First-principles data

Formula  Space group  System  Theory  Remark  Result  experiment
hexagonal B2Ta  -  [1-100], [0001] shear strain component = +5.4%  WC  -  calculated VBM–CBM gap 0.0 eV  unstrained B2Ta (P6/mmm): band gap 0 eV (metallic, no gap)
zincblende AsGa  F-43m, #216  -  GW (G0W0@PBE)  -  calculated VBM–CBM gap 1.4 eV  band gap 1.4 eV (300 K)
hydrophilite (CaCl2)  -  -  DFT (PBE)  -  elastic-constant Debye temperature T_D 257.9 K  -
hexagonal NiSe  P63/mmc  -  DFT (PBEsol)  without LO-TO splitting  highest phonon wavenumber at q = 0 (without LO–TO splitting) 233 cm-1  -
ScAu2  I4/mmm  -  r2SCAN meta-GGA  -  volume per atom 18 A^3/atom  -
MoN2Zr  P-6m2, #187  -  DFT-LDA  -  formation energy -1.3 eV per atom  -
AlBN2  R3m, #160  -  DFT-LDA  -  calculated VBM–CBM gap 3.1 eV  -
RuW3  Pm-3m, #221  lattice fixed to that of W3Ni  r2SCAN meta-GGA  -  D(E) averaged from about 0.2 eV below to about 0.2 eV above E_F 0.868 states/eV per atom; Fermi velocity averaged over the Fermi surface 6.431 10⁵ m/s; ħω_p (directional average) 8.707 eV; directionally averaged resistivity–mean free path product 4.811 10⁻¹⁶ Ω m²  -
rocksalt LaP  -  under 4 GPa pressure  BLYP  -  volume per atom 28 A^3/atom  LaP (Fm-3m) at ambient pressure: volume 27.18 Å³/atom (diffraction)
C2MoTiV  R3m, #160  -  DFT (PBEsol)  -  D(E) averaged from about 0.2 eV below to about 0.2 eV above E_F 0.407 states/eV per atom; polycrystalline shear modulus in the Voigt-Reuss-Hill approximation 141.3 GPa; aggregate Young's modulus Y (VRH) 356.1 GPa; second-order elastic constant C11 470.2 GPa; second-order elastic constant C12 103.8 GPa; second-order elastic constant C13 155.9 GPa  -
N4Ti3Zr  P4/mmm, #123  -  PBE+SOC  -  calculated VBM–CBM gap 0.0 eV  -
Ag2Sn  R-3m, #166  -  revPBE  -  volume per atom 22 A^3/atom  -
L12 PdPt3  -  -  DFT (PBEsol)  doubtful: the average over energy may be far from the value at the Fermi level itself, and can even change the other way  D(E) averaged from about 0.4 eV below to about 0.4 eV above E_F 1.485 states/eV per atom  -
Cu2Pt  Fd-3m, #227  -  PET-OMAD-S (machine-learned potential)  -  aggregate compressional wave velocity V_P 4.459 km/s; S-wave velocity of the polycrystalline material 2.095 km/s; elastic-constant Debye temperature T_D 303.3 K  -
NbMo  Pm-3m  -  SevenNet-l3i5 (machine-learned potential)  -  aggregate compressional wave velocity V_P 5.473 km/s; S-wave velocity of the polycrystalline material 2.127 km/s; elastic-constant Debye temperature T_D 278.8 K  Nb0.5Mo0.5 (alloy, bcc, Im-3m): Debye temperature 380 K (calorimetric)
zinc-blende AlAs  F-43m  at 1 GPa  PET-OMat-S (machine-learned potential)  -  lattice thermal conductivity (κ_xx + κ_yy + κ_zz)/3 at 300 K 74.33 W m-1 K-1; average lattice thermal conductivity of the isotopically pure crystal at 300 K 74.33 W m-1 K-1  AlAs (F-43m) at ambient pressure: thermal conductivity 84 W/(m K) (bulk, approximate value)